Computed values

Rb₂AsH in Cmcm, #63, strontium dopant on a rubidium site (Sr_Rb), 1 out of 16
functional: DD-RSH-CAM
remark: doubtful
calculated largest energy gap near the Fermi level: 1.330 eV
total magnetic moment per cell: 1 μB

SrH4O2Cl2 in C2/c
functional: HSE06+D3(BJ)
calculated largest energy gap near the Fermi level: 6.698 eV
calculated HOMO-LUMO gap: 6.698 eV

KTaO3 in Pm-3m, Zn substituting for Ta, 1 in 8
functional: LDA+U
calculated largest energy gap near the Fermi level: 1.766 eV
calculated HOMO-LUMO gap: 0.000 eV
measured: undoped KTaO3 (perovskite, Pm-3m): band gap = 3.6 eV

MgPb3S3Se in R3m, P substituting for Se, 1 in 4
functional: DFT-HSE06
calculated largest energy gap near the Fermi level: 0.399 eV
calculated HOMO-LUMO gap: 0.000 eV

CuPt-ordered InP₀.₅As₀.₅
functional: DFT-HSE06
calculated largest energy gap near the Fermi level: 0.785 eV
calculated HOMO-LUMO gap: 0.785 eV

GaIn₃Sc₂N₆ in P3m1, #156
functional: DFT-HSE06
calculated largest energy gap near the Fermi level: 2.537 eV
calculated HOMO-LUMO gap: 2.537 eV

ordered Si₀.₅Ge₀.₅ in Cm, #8
functional: DFT-r2SCAN
calculated largest energy gap near the Fermi level: 0.684 eV
calculated HOMO-LUMO gap: 0.684 eV
measured: Si0.5Ge0.5 (alloy, amorphous): optical gap = 1.43 eV (film, hydrogenated a-Si,Ge:H, about 50 at.% Ge, magnetron sputtered, Tauc plot)

rhombohedral Sb₂Te₃
functional: TASK
calculated largest energy gap near the Fermi level: 0.446 eV
calculated HOMO-LUMO gap: 0.446 eV
measured: band gap = 0.3 eV (tetradymite, 298 K)

h-BN, cobalt dopant on a boron site (Co_B), 1 out of 24
functional: rVV10
remark: doubtful
calculated largest energy gap near the Fermi level: 1.483 eV
measured: undoped BN (h-BN, P63/mmc): band gap = 6.1 eV

ZrTi2O6 in C2
functional: DFT-HSE06
calculated largest energy gap near the Fermi level: 5.478 eV
calculated HOMO-LUMO gap: 5.478 eV

Zn₃SSe₂ in I4̄m2, #119, phosphorus dopant on a selenium site (P_Se), 1 out of 10
functional: DFT-PBEsol
calculated largest energy gap near the Fermi level: 1.437 eV
calculated HOMO-LUMO gap: 0.000 eV

cubic ZnTe, rhenium dopant on a zinc site (Re_Zn), 1 out of 16
functional: DFT-PBEsol
calculated largest energy gap near the Fermi level: 0.610 eV
calculated HOMO-LUMO gap: 0.000 eV
measured: undoped ZnTe (F-43m): band gap = 2.39 eV (2 K)

PtSbAs in P213
functional: HISS
calculated largest energy gap near the Fermi level: 0.575 eV
calculated HOMO-LUMO gap: 0.575 eV

GaTlF₆ in R3̄, #148
functional: DFT (LDA)
remark: doubtful
calculated largest energy gap near the Fermi level: 2.856 eV

Cu₂MgSiS₄ in Pmn2₁, #31, silver dopant on a copper site (Ag_Cu), doped with 25% silver
functional: sX-LDA
calculated largest energy gap near the Fermi level: 2.808 eV
calculated HOMO-LUMO gap: 2.808 eV
measured: undoped Cu2MgSiS4 (Pmn21): band gap = 3.2 eV (powder, UV/Vis/NIR diffuse reflectance)

MgCd3Zn4O8 in Pm, N substituting for O (site 8 of 8), 1 in 16
functional: r2SCAN0
calculated largest energy gap near the Fermi level: 2.664 eV
calculated HOMO-LUMO gap: 2.664 eV
total magnetic moment per cell: 1 μB
maximum local spin moment: 0.687 μB

ordered In₀.₁₂₅Ga₀.₂₅Al₀.₆₂₅N in Pmm2, #25
functional: DD-r2SCANH
calculated largest energy gap near the Fermi level: 3.826 eV
calculated HOMO-LUMO gap: 3.826 eV

hexagonal LiKSO₄
functional: PBE0
calculated largest energy gap near the Fermi level: 8.043 eV
calculated HOMO-LUMO gap: 8.043 eV

Ta₂ZnN₄ in Fd3̄m, #227
functional: BEEF-vdW
calculated largest energy gap near the Fermi level: 0.394 eV
calculated HOMO-LUMO gap: 0.394 eV

elpasolite-type FeLiK₂F₆, chlorine dopant on a fluorine site (Cl_F), 1 out of 24
functional: PBEsol+U
calculated largest energy gap near the Fermi level: 3.117 eV
calculated HOMO-LUMO gap: 3.117 eV

SiCl₂ in Pnma, #62
functional: HISS
calculated largest energy gap near the Fermi level: 3.233 eV
calculated HOMO-LUMO gap: 3.233 eV

VScO₄ in P2/c, #13
functional: DFT-HSE06
calculated largest energy gap near the Fermi level: 3.520 eV
calculated HOMO-LUMO gap: 3.520 eV
measured: VScO4 (I41/amd): optical gap = 3.49 eV (77 K, lowest band of the luminescence excitation spectrum)

ordered Sn₀.₂₅Ge₀.₇₅S₀.₅Se₀.₅ in Cm, #8, neutral interstitial lithium (Liᵢ), 32 atoms per supercell
functional: DFT (LDA)
calculated largest energy gap near the Fermi level: 0.807 eV
calculated HOMO-LUMO gap: 0.000 eV

MgSiO₃ post-perovskite
functional: DD-r2SCANH
calculated largest energy gap near the Fermi level: 8.864 eV
calculated HOMO-LUMO gap: 8.864 eV
measured: MgSiO3 (enstatite, Pbca): band gap = 8.8 eV (300 K, normal-incidence specular reflectance)